Simulation summary

wurtzite SiC / r2SCAN+rVV10 / calculated minimum direct band gap 4.45 eV [experiment: SiC (3C, F-43m): smallest direct gap 6.0 eV (298 K)]
Zr3N4 in Pnma / HSE / calculated minimum direct band gap 1.98 eV [experiment: Zr3N4 (cubic Th3P4 type, I-43d): band gap 1.6 eV (direct; spectroscopy combined with theory, soft X-ray spectroscopy)]
Mg3Al4O9 in #35 / HSE / calculated minimum direct band gap 4.77 eV / ρ_calc 3.03 g/cm3 / decomposition energy (negative if stable) 182 meV/atom
Cd2Sn2As3P in #5 / HSE / calculated minimum direct band gap 0.45 eV / ρ_calc 5.40 g/cm3 / decomposition energy (negative if stable) 2 meV/atom
Tl3NbS4 in #217 / HSE06+D3 / calculated minimum direct band gap 3.06 eV / ρ_calc 6.41 g/cm3 / decomposition energy (negative if stable) 11 meV/atom [experiment: optical gap 2.5 eV (optical transmittance edge)]
ordered Mg0.8Cd0.2S in #160 / HSE / calculated minimum direct band gap 3.35 eV
LaAs2 in #14 / HSE / calculated minimum direct band gap 1.22 eV
NaGaH4 in #63 / HSE / calculated minimum direct band gap 6.22 eV
Zn2SnS4 in #121 / HSE / calculated minimum direct band gap 2.89 eV / calculated SOC-corrected band gap 2.88 eV / ρ_calc 3.90 g/cm3 / decomposition energy (negative if stable) 36 meV/atom
YVO2(SeO3)2 in #39 / HSE / calculated minimum direct band gap 2.56 eV / calculated SOC-corrected band gap 2.54 eV [experiment: band gap 2.7 eV (powder, UV-vis diffuse reflectance)]
Ba2Ga6O11 in Pnnm / PBE0 / calculated minimum direct band gap 5.36 eV / calculated SOC-corrected band gap 5.28 eV / ρ_calc 5.58 g/cm3 / decomposition energy (negative if stable) 1 meV/atom
Cs2Zr(BO3)2 in R-3m / HSE / calculated minimum direct band gap 5.22 eV
Sr6ZrO8 in Fm-3m / HSE / calculated minimum direct band gap 5.32 eV / ρ_calc 4.76 g/cm3 / decomposition energy (negative if stable) 7 meV/atom
galaxite (MnAl2O4) / HSE / calculated minimum direct band gap 4.62 eV
CaMgGe2O6 in C2/c / HSE / calculated minimum direct band gap 5.29 eV
Ag3Mo3O9(AsO4) in #166 / HSE / calculated minimum direct band gap 3.77 eV / ρ_calc 4.16 g/cm3 / decomposition energy (negative if stable) 31 meV/atom
In2F3 in #12 / HSE / calculated minimum direct band gap 2.63 eV / calculated SOC-corrected band gap 1.57 eV
Ba5Nb2O9(O2) in #15 / HSE / calculated minimum direct band gap 4.24 eV / calculated SOC-corrected band gap 4.23 eV / ρ_calc 5.97 g/cm3 / decomposition energy (negative if stable) 10 meV/atom
NaAsS2 in #14 / r2SCAN+rVV10 / calculated minimum direct band gap 1.67 eV [experiment: band gap 2.23 eV]
Cd3BeTe4 in #121 / HSE / calculated minimum direct band gap 2.07 eV
Sc2GeTe4 in #166 / HSE / calculated minimum direct band gap 1.61 eV
ScGaO3 in #12 / r2SCANh / calculated minimum direct band gap 5.14 eV / ρ_calc 4.62 g/cm3 / decomposition energy (negative if stable) -2 meV/atom
SrGa2O4 in #11 / HSE / calculated minimum direct band gap 4.97 eV / calculated SOC-corrected band gap 4.97 eV [experiment: SrGa2O4 (phase not stated): optical gap 4.7 eV (optical absorption)]
CuCdAlTe3 in C222 / HSE / calculated minimum direct band gap 1.73 eV / ρ_calc 5.40 g/cm3 / decomposition energy (negative if stable) 17 meV/atom
Ba2ZnP2 in Ibam / HSE / calculated minimum direct band gap 1.39 eV / calculated SOC-corrected band gap 1.21 eV
Dy2O2(CO3) in #63 / HSE (remark: 4f levels left out) / calculated minimum direct band gap 6.01 eV / calculated SOC-corrected band gap 5.99 eV
GdScO3 in P63cm / r2SCANh / calculated minimum direct band gap 4.49 eV / calculated SOC-corrected band gap 4.45 eV / ρ_calc 6.06 g/cm3 / decomposition energy (negative if stable) 31 meV/atom [experiment: GdScO3 (perovskite, Pnma): density 6.638 g/cm³ (from unit-cell volume)]
pyrite-type SnO2 in #205 / HSE / calculated minimum direct band gap 2.68 eV [experiment: SnO2 (rutile, P42/mnm): band gap 3.8 eV (powder, UV-vis-NIR diffuse reflectance)]
spinel ZnFeCrO4 in #74 / HSE / calculated minimum direct band gap 2.64 eV
Ag2CdSnSe3S in #8 / HSE / calculated minimum direct band gap 0.82 eV
delafossite LuAgO2 / HSE / calculated minimum direct band gap 4.34 eV
LuGaO3 in P63cm / HSE / calculated minimum direct band gap 4.60 eV / ρ_calc 8.19 g/cm3 / decomposition energy (negative if stable) 14 meV/atom [experiment: LuGaO3 (phase not stated): density 8.8 g/cm³]